Simulation summary

Task: estimate the vdW-DF-cx result for CuNiV [Imm2, orthorhombic] (+1.5% uniaxial strain along [001]) (remark: doubtful: it includes the strain energy of another functional's geometry).
Answer: E_strain 1.885 meV/atom

Task: estimate the DFT (PBEsol) result for ordered Sn₀.₅Si₀.₅C [P3m1, trigonal] (+3% uniaxial strain along [1-100]).
Answer: V/N 13 A^3/atom

Q: What does r2SCAN+rVV10 give for B2 AgMg?
A: The V/N is 18 A^3/atom.
In experiments on it, the volume is 18.16 Å³/atom (diffraction).

Q: What does DFT (PBEsol) give for ordered Ta₀.₅Nb₀.₅P [Pmm2, orthorhombic] (-1% biaxial strain in the (010) plane)?
A: The V/N is 15 A^3/atom.